Calculated properties

CaNi2In2 (C2/m) by r²SCAN => mean atomic volume 20.0 Å3/atom
In2Ga2Al2AsSb5 (P1) by r²SCAN => reciprocal of the direction-averaged inverse hole effective mass 0.109 m_e, energy of mixing ΔE$_{mix}$ (reference states: Ga$_{4}$Al$_{2}$AsSb$_{5}$ and In$_{4}$Al$_{2}$AsSb$_{5}$, both in space group C2) 9.569 meV/atom
ZrNi5B2 (Immm), (100) surface, 8.4 Å film by LDA (remark: doubtful: it includes the strain energy of another functional's geometry) => surface energy γ 2.95 J/m^2
(100) monoclinic In$_{2}$Ga$_{2}$S$_{5}$Se surface (#5), 9.3-Å-thick slab by LDA (remark: doubtful: the cells may differ in a second way, such as a distortion that only some of them made, so their differences needn't come from the stated change) => electron affinity 4.77 eV
Ba2Sr4Bi3O2 (I4/mmm), (101) surface, 9.9 Å film by HSEsol => average DOS within approximately ±0.2 eV of the Fermi level 0.585 states/eV per atom
MnFe$_{2}$PdNi$_{2}$, (110) film, film thickness ~7 Å, plane indexed on the ordered lattice, Pt replacing the outermost Mn atoms by LDA => work function φ 4.90 eV
(100) tetragonal Na$_{2}$MgSnSe$_{4}$ surface (#82), 13.8-Å-thick slab by HISS => calculated E$_{gap}$ 2.96 eV
orthorhombic CsPbI$_{3}$ (caesium lead iodide) (#63), (110) surface, 9.0-Å-thick slab by LDA => ionisation energy 5.89 eV [experiment: CsPbI3 (orthorhombic perovskite, Pnma): ionisation energy 6.25 eV (film, UPS with fitted band onset)]
orthorhombic ZrTi$_{2}$Co$_{2}$Si$_{3}$ (#63) by AM05 (remark: doubtful: it includes the strain energy of another functional's geometry) => energy of mixing ΔE$_{mix}$ (reference states: Zr$_{3}$Co$_{2}$Si$_{3}$ and Ti$_{3}$Co$_{2}$Si$_{3}$, both in space group Cmcm) 8.080 meV/atom
trigonal MgHgZnS$_{3}$ (#156), neutral V$_{\mathrm{Zn}}$ defect (site 2 of 2), 48-atom cell, μ$_{i}$ = μ$_{i}$(pure element) by HSE06 (remark: doubtful: it includes the strain energy of another functional's geometry) => defect formation energy 4.91 eV
Sr2HfZrSb4 (P2/m) by HSE06 => calculated E$_{gap}$ 0.00 eV
Rb2SrSe2O8 (R-3m) by MACE-MPA-0 (machine-learned potential) => Voigt–Reuss–Hill shear modulus 9.59 GPa, VRH-averaged elastic modulus E 26.10 GPa, C$_{11}$ 42.71 GPa, C$_{12}$ 33.44 GPa, C$_{13}$ 18.51 GPa, C$_{33}$ 54.49 GPa
rhombohedral ScZr$_{2}$Rh$_{4}$Zn (#166) by N12 => average DOS within approximately ±0.4 eV of the Fermi level 0.595 states/eV per atom
orthorhombic Pd$_{14}$CuBi (#38), neutral Bi$_{\mathrm{Pd}}$ defect (site 7 of 7), 32-atom host supercell by PBEsol => average DOS within approximately ±0.4 eV of the Fermi level 1.177 states/eV per atom
tetragonal Y$_{2}$Co$_{2}$Zn (#127), neutral V$_{\mathrm{Co}}$ defect, 30-atom host supercell by r²SCAN => average DOS within approximately ±0.4 eV of the Fermi level 0.760 states/eV per atom, near-E$_{F}$ spin polarization -28.95 %, net spin magnetisation per cell 8.609 μ_B, maximum spin magnetic moment on a single atom 1.185 μ_B
tetragonal TlGaSe$_{2}$ (thallium gallium selenide) (#140), (100) surface, 8.0-Å-thick slab by WC => electron affinity 4.87 eV